[r²SCAN+rVV10] K2NaBP2 in R-3m: mean atomic volume = 25.7 A^3/atom; vs lab value: K2NaBP2 (C2/m): volume 27.16 Å³/atom (diffraction)
[r2SCAN] ScCuAl in P-62m, no. 189: mean atomic volume = 16.5 A^3/atom
[r2SCAN] AgNbS2 in P63/mmc: mean atomic volume = 19.1 A^3/atom
[optB86b-vdW] CaBi2Te4 in R-3m, no. 166: mean atomic volume = 34.3 A^3/atom
[r2SCAN] Y2Cd14Zn3 in R-3m, no. 166, spin-restricted: mean atomic volume = 20.8 A^3/atom
[r²SCAN+rVV10] Ag3CuBr4 in Pm-3m: mean atomic volume = 22.6 A^3/atom
[r2SCAN] Sc3BCl3 in Pm-3m, no. 221: mean atomic volume = 18.6 A^3/atom
[r2SCAN] Fe2RuIr in I4/mmm, no. 139: mean atomic volume = 13.2 A^3/atom